First-principles data

Crystal & Space group & Method & Mean atomic volume [Å^3/atom] & observed \\
\hline
tetragonal Au4Al & I4/m, tetragonal & PBE & 17.3 & Au4Al (P213): volume 16.59 Å³/atom (diffraction) \\